Task: estimate the r2SCAN result for B27 HfB.
Answer: volume 13 Å³ per atom

Task: estimate the r2SCAN, of the electrons alone, at long wavelengths result for hexagonal Rb2GeF6 in P6_3mc, #186.
Answer: refractive index 1.420 and birefringence 0.009
Experimentally, Rb2GeF6 (phase not stated) has a refractive index of 1.3898 (at 589 nm, least principal value).

Task: estimate the HSE06 result for HfInS3Cl in Pmma, #51.
Answer: calculated band gap 2.2 eV

Task: estimate the PBEsol result for AlSrSi2 in P-3m1, #164.
Answer: resistivity at 300 K of a square wire 8 nm wide 61.4 μΩ cm

Task: estimate the r2SCAN, from the Fermi surface result for FeMnAs in P-62m, #189.
Answer: mean plasma frequency 2.14 eV

Q: What does r2SCAN give for CdTlLiO3 in Pmn2_1, #31?
A: The formation energy is -1.2 eV per atom.

Task: estimate the r2SCAN result for PdMoZr2 in P4/mmm, #123.
Answer: density 8.60 g/cm³, energy above competing phases -12 meV/atom and states at Fermi level 0.60 per eV per atom

Q: What does r2SCAN give for LuLiC in P-62m, #189?
A: The volume is 12 Å³ per atom.

Q: What does r2SCAN give for LaSb5O12 in R-3m, #166?
A: The density is 6.12 g/cm³, the energy above competing phases is -21 meV/atom and the cohesive energy is 4.70 eV/atom.

Q: What does r2SCAN give for BiHg3Sr in P1, #1?
A: The density is 10.01 g/cm³, the cohesive energy is 1.48 eV/atom and the states at Fermi level is 0.20 per eV per atom.

Task: estimate the r2SCAN+rVV10 result for Sn2Y3Ge3 in Cmcm, #63.
Answer: volume 23 Å³ per atom

Task: estimate the r2SCAN+rVV10 result for Au3RbCs2P2 in R-3m, #166.
Answer: static dielectric constant 12

Task: estimate the r2SCAN result for Ga2Ba3Si2 in Immm, #71.
Answer: formation energy -0.6 eV per atom

Q: What does PBEsol give for SnPd2Mg2 in R-3m, #166 (wavelength: 633, thickness: 10)?
A: The least plasma energy over polarisations is 5.54 eV, the ratio of the second-greatest to the greatest of the three principal plasma energies is 1, the reflectance at 633 nm is 45 %, the plasmonic quality −ε1/ε2 at 633 nm is 0.00, the lightness L* is 72 and the redness a* is 4.

Q: What does GW (G0W0 from r2SCAN) give for CdAgLaAs2 in P3m1, #156 (start: r²SCAN)?
A: The calculated band gap is 0.8 eV.

Task: estimate the r2SCAN+D4 result for tetragonal BiOCl in P4/nmm, #129.
Answer: density 7.70 g/cm³ and energy above competing phases -112 meV/atom
Experiment gives it a density of 7.7 g/cm³ (298 K).

Task: estimate the a learned potential, quasi-harmonic to first order, on a structure that the potential relaxed and DFT didn't result for YSi in Cmcm, #63.
Answer: mean linear thermal expansion at 300 K by a learned potential 9.0 10⁻⁶/K, mean linear thermal expansion from 300 to 1000 K by a learned potential 9.7 10⁻⁶/K, mean Grüneisen parameter at 300 K by a learned potential 1.48, thermal pressure coefficient at 300 K by a learned potential 2.61 MPa/K, thermal expansion along a at 300 K by a learned potential 6.2 10⁻⁶/K and thermal expansion along b at 300 K by a learned potential 9.9 10⁻⁶/K

Q: What does r2SCAN+rVV10 give for CsHBrCl in Pmmn, #59?
A: The density is 2.93 g/cm³, the energy above competing phases is 27 meV/atom and the cohesive energy is 2.82 eV/atom.

Q: What does PBE with independent particles and HSE06's gap, where absorption reaches 1 per μm give for KLi2As in Fm-3m (gap: HSE06, wavelength: 589, thickness: 500)?
A: The photon energy at which absorption reaches 1 per μm is 2.27 eV.

Task: estimate the linear response in r2SCAN result for Be2PtLi in Fm-3m, #225.
Answer: electron-phonon coupling λ in r2SCAN 0.63

Task: estimate the HSE06 result for HfCsIO6 in P312, #149.
Answer: calculated band gap 4.0 eV

Q: What does r2SCAN+rVV10 give for Ca2P2Se6 in P21/c?
A: The volume is 25 Å³ per atom.
Experiment gives Ca2P2Se6 (P21/c) a volume of 24.90 Å³/atom (diffraction).

Task: estimate the r2SCAN+rVV10 result for La4H11 in I4/mmm.
Answer: calculated band gap 0.0 eV

Task: estimate the r2SCAN result for PtLu2N2 in I4/mmm, #139.
Answer: plasma energy in r2SCAN 2.31 eV, phonon-limited resistivity at 77 K by Ziman's formula in r2SCAN 2.79 μΩ cm, rise of the phonon-limited resistivity with temperature at 300 K in r2SCAN 0.41 % per K, Drude lifetime of the electrons at 300 K in r2SCAN 49.7 fs, ratio of the highest to the lowest resistivity by direction 3.61 and phonon-limited resistivity at 300 K along the best direction 13.96 μΩ cm

Q: What does r2SCAN+rVV10 with independent particles and r2SCAN+rVV10's gap, at long wavelengths give for TlKTe3 in Imm2, #44 (gap: own, wavelength: 2000, thickness: 500)?
A: The long-wave refractive index by independent particles is 4.09 and the long-wave birefringence by independent particles is 1.964.

Task: estimate the r2SCAN result for Ti2CH in P3m1, #156.
Answer: magnetic moment 0.0 μB per atom

Task: estimate the HSE06 result for Pb2CaCl6 in I4/mmm, #139.
Answer: calculated least direct gap 4.92 eV

Q: What does DD-r2SCANH with spin-orbit coupling give for chalcopyrite GaCuS2 in I-42d, #122?
A: The calculated band gap is 2.2 eV.
Measurements on it find a band gap of 2.43 eV (chalcopyrite, 300 K).

Task: estimate the r2SCAN result for Os2LiSi in Fm-3m, #225.
Answer: magnetic moment 0.0 μB per atom

Q: What does r2SCAN+rVV10 give for PtKRb2Ge4 in Pmmn, #59?
A: The magnetic moment is 0.0 μB per atom.

Q: What does r2SCAN, from the optical spectrum give for AlSrB4 in P6/mmm, #191?
A: The plasma energy of the free electrons is 4.75 eV.

Task: estimate the r2SCAN, from the optical spectrum result for CaPt2Al2 in P4/nmm.
Answer: plasma energy of the free electrons 4.10 eV